1. Ni3Pd intermetallic (space group Fmmm): WC magnetic moment 0.58 μB/atom [expt.: Ni0.75Pd0.25 (alloy, Fm-3m): saturation moment per atom 0.59 μB]
2. Ti4Cr intermetallic (space group I4/m), (001) biaxial strain, ε∥ = +3%, ε⊥ = 0: CHGNet 0.3.0 (machine-learned potential) (remark: without LO-TO splitting) highest phonon wavenumber at q = 0 (without LO–TO splitting) 184 cm^-1